First-principles data

At the HSE06+D3 level, CuHgTeI in Pmma shows a theoretical band gap of 2.00 eV.
According to HSE06, YRhWO6 in Pna21 has a theoretical band gap of 2.48 eV.
At the HSE06 level, lead pyrotantalate in Cmc21 shows a theoretical band gap of 3.94 eV.
According to HSE06, Na3Zn2SbO6 in C2/m has a theoretical band gap of 3.99 eV.
According to DD-r2SCANH with spin-orbit coupling, tungsten trioxide in Amm2 has a theoretical band gap of 3.32 eV. In experiments on WO3 (phase not stated), the band gap is 2.7 eV (indirect, approximate).
At the HSE06 level, Lu3V7SbSiO24 in P1 shows a theoretical band gap of 2.53 eV.
According to evGW0, ordered Sn0.875Ge1.125O3 in R3 has a theoretical band gap of 4.22 eV.
At the r2SCAN level, ZnIr2S4 in Fd-3m shows a theoretical band gap of 1.26 eV.
According to r2SCAN, In34GaBi33O in P1 has a theoretical band gap of 0.00 eV.
According to HSE06+D3, BaTiSb2 in I-42d has a theoretical band gap of 0.20 eV.
According to HSE06, Cu2MgGeSe4 in Pmn21 has a theoretical band gap of 1.37 eV.
According to r2SCAN, YTiO2N in P212121 has a theoretical band gap of 2.05 eV.
According to HSE06, Ga(OH)2F in P212121 has a theoretical band gap of 5.98 eV.
According to r2SCAN, GaAl3N4 in Pmn21 has a theoretical band gap of 4.20 eV. Measurements on Al0.75Ga0.25N (alloy, wurtzite, P63mc) find a band gap of 5.25 eV (film, 300 K, deep-UV photoluminescence).
According to HSE06, Zr2VW2ReO16 in P-1 has a theoretical band gap of 3.71 eV.
At the HSE06 level, SrGeSi5N8 in Cm shows a theoretical band gap of 4.63 eV.